Calculations on tetragonal Al$_{8}$NP$_{7}$ (space group P$\bar{4}$m2) with WC yield a calculated widest gap near the Fermi level of 0.780 eV and a calculated gap between filled and empty levels of 0.780 eV.
Calculations on I substituting for Br in rock-salt RbBr (space group Fm-3m) (1 in 16) with vdW-DF-cx yield a calculated widest gap near the Fermi level of 4.359 eV and a calculated gap between filled and empty levels of 4.359 eV. When undoped RbBr (Fm-3m) is measured, the optical gap is 6.6 eV (lowest absorption peak).